Computed values

Calculations on fluorite-type PtSn2 (-0.8% isotropic strain within the (001) plane) with DFT (PBEsol) yield a mean atomic volume of 22.2 Å³ per atom. In experiments on unstrained PtSn2 (Fm-3m), the volume is 22.19 Å³/atom (diffraction).
With DFT (PBEsol), we obtain for Cr3TaCN3 (P3m1) (-0.8% uniaxial strain along [0001]) a mean atomic volume of 8.7 Å³ per atom.
With PBE+D3(BJ), we obtain for W2Se3S (Cm) (+3% biaxial strain in the (100) plane) a directionally averaged hole effective mass (harmonic mean) of 0.653 m0, an energy relative to the unstrained structure of 24.68 meV per atom and a mean in-plane stress σ∥ (positive = tensile) of 6.619 GPa.
With PET-OMat-S (machine-learned potential), we obtain for monoclinic SnGeSiN4 (Pm) a GH of 51.33 GPa, an E_Hill of 137.8 GPa, a Hill-averaged Poisson ratio of 0.342, an empirically estimated Vickers hardness of 7.750 GPa, an aggregate compressional wave velocity VP of 6.598 km/s and a speed of sound (shear waves, polycrystal) of 3.232 km/s.
Calculations on rhombohedral lanthanum aluminate (R-3c) (+3% (11-20) biaxial strain, out-of-plane dimension fixed) with DFT-LDA yield a frequency of the lowest Γ-point optical mode (negative values denote imaginary frequencies) of -58.75 1/cm, a mean electronic dielectric constant ε∞ of 4.721 and a mean long-wavelength refractive index of 2.173. When unstrained LaAlO3 (R-3c) is measured, the refractive index is 2 (at 1240 nm, spectroscopic ellipsometry). When unstrained LaAlO3 (perovskite, R-3c) is measured, the electronic permittivity is 4.51 (single crystal, FTIR reflectivity with factorized TO-LO fit).
Calculations on beta-Si3N4 (P63/m) with revPBE yield a directionally averaged hole effective mass (harmonic mean) of 1.046 m0.
Calculations on trigonal HfZrVN3 (P3m1) (-1.6% isotropic strain within the (0001) plane) with r2SCAN meta-GGA (remark: doubtful) yield an average DOS within approximately ±0.2 eV of the Fermi level of 0.473 states/eV per atom, an energy relative to the unstrained structure of 7.535 meV per atom and a mean in-plane stress σ∥ (positive = tensile) of -7.163 GPa.
Calculations on tetragonal SrAl2ZrO6 (P4/mmm) with HSE06@PBE yield a theoretical band gap of 3.63 eV.
With r2SCAN meta-GGA, we obtain for orthorhombic AuTe2I (Pmma) a lattice parameter along the a axis of 12.99 angstrom, a unit-cell parameter b of 4.094 angstrom, a c of 4.809 angstrom, a crystal density of 7.521 g/cm3, an average nearest-neighbor distance of 2.892 angstrom and a shortest bond length from I to its first coordination sphere of 3.428 angstrom. Experimentally, it has a = 12.579, b = 4.056, c = 4.741 Å (diffraction, on the paper's own axes).
Calculations on rhombohedral Mg2GeSiO6 (R3) with r2SCAN meta-GGA yield a mean atomic volume of 9.2 Å³ per atom.
Calculations on B2 nickel monoaluminide (+1.5% (111) biaxial strain, out-of-plane dimension fixed) with rSCAN yield an average DOS within approximately ±0.2 eV of the Fermi level of 0.406 states/eV per atom, an average vF of 7.201 10⁵ m/s, an energy relative to the unstrained structure of 7.009 meV per atom and a mean in-plane stress σ∥ (positive = tensile) of 6.204 GPa.
Calculations on rhombohedral Mg2TiGeO6 (R3) (+0.5% isotropic strain within the (0001) plane) with BLYP yield a theoretical lowest direct band-gap energy E_dir of 3.152 eV.
Calculations on tetragonal Mg4CI4 (I4/mmm) with DFT-LDA yield an average electron effective mass of 0.09 m0.
With DFT (PBEsol), we obtain for orthorhombic ZrNbSi2 (Pmc2_1) a mean atomic volume of 16.2 Å³ per atom.
With DFT (PBE), we obtain for cubic MgCdGa4O8 (F-43m) (+2% isotropic strain within the (001) plane) an energy relative to the unstrained structure of 4.196 meV per atom and a mean in-plane stress σ∥ (positive = tensile) of 3.033 GPa.
Calculations on SiSe2 (P3121) (+0.5% biaxial strain in the (0001) plane) with RPBE yield an energy relative to the unstrained structure of 0.363 meV per atom and a mean in-plane stress σ∥ (positive = tensile) of 0.204 GPa.